Calculated properties

Li2F (space group P-3m1), [11-20] axis strained uniaxially by +0.8%; SCAN (remark: doubtful); DOS near EF (about ±0.2 eV) 0.123 states/eV per atom
ordered Sn0.1Si0.4Ge0.5 (space group Imm2), (001)-plane biaxial strain: +2%, cell clamped out of plane; PBEsol; theoretical band gap 0.20 eV
BaMgTe2O7 (space group Ama2), [100] axis strained uniaxially by +1.5%; r2SCAN (remark: doubtful); hole conductivity effective mass (directional harmonic mean) 1.943 m0
Ta5NbC3N3 (space group Imm2); WC; DOS near EF (about ±0.4 eV) 0.325 states/eV per atom
cubic double perovskite ScPb2TaO6; LDA; me* 0.26 m0
rutile SnO2 (space group P42/mnm); PBE+D3(BJ) (remark: doubtful: it includes the strain energy of another functional's geometry); total energy with respect to the P6222 structure -489.4 meV atom⁻¹
Zr2CSi (space group R-3m); PBEsol; V/N 15.8 Å^3/atom
ordered GaP0.5As0.5 (space group Cm); PBE+D3(BJ); me* 0.06 m0
L10 FePd (space group P4/mmm), spins alternating (110) planes; PBEsol; largest atomic spin magnetic moment 2.743 μ_B; energy difference E − E(FM start) 309.3 meV per Fe atom [observed: FePd (P4/mmm): ordered moment 3.01 μB (for Fe, extrapolated from room temperature to 0 K, by neutron diffraction)]
Ba2CoCuO6 (space group P-3m1), -3% uniaxial strain along [0001]; CHGNet 0.3.0 (machine-learned potential); ΔE vs. the undeformed cell 3.969 meV atom⁻¹; uniaxial stress (+ tensile, − compressive) -3.129 GPa
Hf2ZrGeO8 (space group P2); PBE+U; me* 1.04 m0
Li2NaPb (space group Fm-3m); PBEsol; V/N 21.0 Å^3/atom
Ge3Sc2Se3Te3 (space group C2/m), +1.6% axial strain along [001] at fixed cross-section; PBE; avg. NN distance rNN 2.798 angstrom; minimum first-shell coordination distance d_min of Sc 2.738 angstrom; longest Sc–X distance (X = first-shell neighbor) 3.073 angstrom
CdNi3O4 (space group Pm-3m), +1% axial strain along [111] at fixed cross-section; PBE (remark: doubtful); spin polarization near the Fermi level -63.19 %; largest atomic spin magnetic moment 1.664 μ_B
AgGaSeTe (space group Cm); r2SCAN; minimum first-shell coordination distance d_min of Te 2.778 angstrom; longest Te–X distance (X = first-shell neighbor) 3.253 angstrom
Ba2TaSnO6 (space group P4/mmm), +4.5% biaxial strain in the (001) plane; PBEsol; out-of-plane strain ε⊥ for the (001) orientation -1.386 %
Ge2SSe, sheet; PBE; theoretical band gap 1.36 eV
B6N5Sb (space group Cm); GFN1-xTB (tight binding); V/N 11.5 Å^3/atom
TiTaSi2 (space group P-6m2); PET-OMAD-S (machine-learned potential); K0 162 GPa
Co3Ni2Si10 (space group C2/m), -1.5% uniaxial strain along [010]; PBE; longest Ni–X distance (X = first-shell neighbor) 2.360 angstrom; average transverse strain 0.474 %
LiPd7 (space group Fm-3m); PBEsol; DOS near EF (about ±0.2 eV) 1.472 states/eV per atom; Hill-averaged shear modulus GH 59.05 GPa; E_VRH 159.4 GPa; elastic stiffness c11 225.2 GPa; elastic stiffness c12 152.7 GPa; elastic stiffness c44 81.84 GPa
ordered Zr0.5Ti0.5N (space group P4/mmm); PET-MAD-S 1.6 (machine-learned potential); V/N 11.0 Å^3/atom
Sr5VCr4O14 (space group P-3m1); r2SCAN; largest atomic spin magnetic moment 2.700 μ_B
Ga2AlP2Sb (space group Cm); PET-MAD-S 1.6 (machine-learned potential); elastic-constant Debye temperature TD 358.6 K